Computed values

In the lab, GeI2 (P-3m1) shows a band gap of 2.59 eV (optical measurement). With hybrid DFT (HSE06), we obtain for GeI2 (Pnma) a calculated band gap of 2.6 eV.
Calculations on orthorhombic TaNiPt2 (No. 59) with r2SCAN+rVV10 yield a calculated band gap of 0.0 eV.
Calculations on RbBiO2 (C2/c) with hybrid DFT (HSE06) yield a calculated band gap of 3.1 eV.
Calculations on monoclinic GaHCl2 (No. 15) with r2SCAN+D4 yield a calculated band gap of 5.4 eV.
Calculations on tetragonal Cs4(N3)3Br (No. 127) with hybrid DFT (HSE06) yield a calculated band gap of 5.3 eV.
Calculations on FeOCl-type ZrNI with DD-r2SCANH with spin-orbit coupling yield a calculated band gap of 2.5 eV.
Calculations on rhombohedral KScTe2 (No. 166) with hybrid DFT (HSE06) yield a calculated band gap of 1.6 eV.
With r2SCAN+rVV10, we obtain for tetragonal KMnAs (No. 129) a calculated band gap of 1.3 eV.
Calculations on TlSCN (Pbcm) with DD-r2SCANH with spin-orbit coupling yield a calculated band gap of 3.2 eV.
Calculations on monoclinic PbCN2 (No. 12) with hybrid DFT (HSE06) yield a calculated band gap of 2.2 eV.
With hybrid DFT (HSE06), we obtain for SrCaNF (R3m) a calculated band gap of 2.9 eV.
With hybrid DFT (HSE06), we obtain for monoclinic RbSbS2 (No. 15) a calculated band gap of 2.4 eV.
Calculations on tetragonal CsBiZr2O6 (No. 123) with DFT (PBE) yield a calculated band gap of 2.9 eV.
In the lab, SbSI (Pnma) shows an optical gap of 1.95 eV (paraelectric, 300 K, optical absorption edge). Calculations on orthorhombic SbSI (No. 62) with an optimally tuned hybrid with spin-orbit coupling yield a calculated band gap of 2.2 eV.
With hybrid DFT (HSE06), we obtain for cubic Li3AuO (No. 221) a calculated band gap of 1.1 eV.
With r2SCAN+rVV10, we obtain for tetragonal LiNiN (No. 123) a calculated band gap of 0.0 eV.
Calculations on trigonal Y2ONCl (No. 156) with hybrid DFT (HSE06) yield a calculated band gap of 4.0 eV.
Calculations on orthorhombic Be2ThB2O7 (No. 62) with hybrid DFT (HSE06) yield a calculated band gap of 6.3 eV.
With DFT (PBE), we obtain for cubic RbAu (No. 221) a calculated band gap of 0.4 eV.
Calculations on hexagonal Li2Th(CN2)3 (No. 193) with hybrid DFT (HSE06) yield a calculated band gap of 4.4 eV.
Calculations on rhombohedral CaSnF6 (No. 148) with DFT (r2SCAN) yield a calculated band gap of 6.7 eV.
When H2O (ice, P63/mmc) is measured, the optical gap is 7.4 eV (ultraviolet absorption edge). Calculations on ice XIc (H2O) with hybrid DFT (HSE06) yield a calculated band gap of 7.4 eV.
Calculations on orthorhombic Si2ON2 (No. 60) with hybrid DFT (HSE06) yield a calculated band gap of 6.7 eV.
Experiment gives AgGaO2 (R-3m) an optical gap of 2.4 eV (powder, optical onset). With hybrid DFT (HSE06), we obtain for alpha-AgGaO2 a calculated band gap of 2.0 eV.
With hybrid DFT (HSE06), we obtain for tetragonal Ba2TeO5 (No. 123) a calculated band gap of 3.8 eV.
Calculations on rhombohedral KVF6 (No. 148) with r2SCAN+rVV10 yield a calculated band gap of 3.6 eV.
With hybrid DFT (HSE06), we obtain for hexagonal Li2CuP (No. 194) a calculated band gap of 0.0 eV.
Calculations on monoclinic Te2ICl (No. 12) with HSE06+D3 yield a calculated band gap of 1.3 eV.
Calculations on rhombohedral Sc5N4S (No. 166) with DFT (r2SCAN) yield a calculated band gap of 0.0 eV.
Calculations on tetragonal LiInH4 (No. 88) with hybrid DFT (HSE06) yield a calculated band gap of 3.9 eV.
With DD-r2SCANH with spin-orbit coupling, we obtain for monoclinic Sb2OSeS (No. 12) a calculated band gap of 1.8 eV.
With hybrid DFT (HSE06), we obtain for cubic KBaAs (No. 216) a calculated band gap of 1.6 eV.